First-principles data

We ran PBE0@PBE on ordered Mg0.25Zn0.75O [Pm] (+1.5% biaxial strain parallel to (010)) and found that its calculated minimum direct band gap is 3.589 eV. In the lab, Mg0.25Zn0.75O (alloy, P63mc) shows a band gap of 3.83 eV (film, optical absorption).
When Cs2InAlH6 [Fm-3m] is calculated with HSE06, the calculated minimum direct band gap is 1.819 eV.
When Hf2ZrSe6 [P-3m1] is calculated with r2SCAN, the calculated minimum direct band gap is 1.289 eV.
When YTaO4 [I-4m2] (+0.8% biaxial strain in the (001) plane) is calculated with r2SCAN, the calculated minimum direct band gap is 3.487 eV. In the lab, unstrained YTaO4 (C2/c) shows a band gap of 5.0 eV (transmittance).
We ran PBEsol on Na2MgGeO4 [C2/m] (+1.5% biaxial strain parallel to (001)) and found that its calculated minimum direct band gap is 2.687 eV.
When Cs2NaScF6 [Fm-3m] is calculated with AM05, the calculated minimum direct band gap is 7.173 eV.
We ran PBE on TiSiC2 [P63mc] (on the lattice of HfSiC2) and found that its calculated minimum direct band gap is 1.100 eV.
When α-quartz SiO2 [P3_221] (-1.2% biaxial strain parallel to (0001)) is calculated with HSE06@PBE, the calculated minimum direct band gap is 8.019 eV. In experiments on unstrained SiO2 (P42/mnm), the optical gap is 8.75 eV (single crystal, 290 K, optical absorption threshold).
We ran HSE06@PBE on tetragonal WO3 [P4/ncc] (at 4 GPa) and found that its calculated minimum direct band gap is 2.871 eV. Measurements on WO3 (P21/c) at ambient pressure find a smallest direct gap of 3.5 eV (direct optical gap, photoelectrochemical).
We ran PBEsol on YAlTaNbO8 [P2] (uniaxial [010] strain of +2%, laterally clamped) and found that its calculated minimum direct band gap is 3.467 eV.
We ran LDA on a sheet of MoWTe4 and found that its calculated minimum direct band gap is 1.184 eV.
We ran PBEsol on MgZnAl4O8 [F-43m] (-0.75% biaxial strain in the (111) plane) and found that its calculated minimum direct band gap is 4.476 eV.
When ordered Cd0.5Hg0.5S [P-4m2] (uniaxial strain ∥ [110]: +2%) is calculated with PBE0@PBE, the calculated minimum direct band gap is 1.830 eV.
When CdI2-type SnSe2 is calculated with LDA+SOC, the calculated minimum direct band gap is 0.616 eV. Experiment gives it a smallest direct gap of 1.97 eV (CdI2 type, single crystal, 77 K, allowed direct transitions, optical absorption edge).
When an atomically thin sheet of SnSSe is calculated with r2SCAN, the calculated minimum direct band gap is 1.007 eV.
When rhombohedral Al4C3 [R-3m] (+1.2% biaxial strain parallel to (11-20)) is calculated with r2SCAN, the calculated minimum direct band gap is 2.318 eV.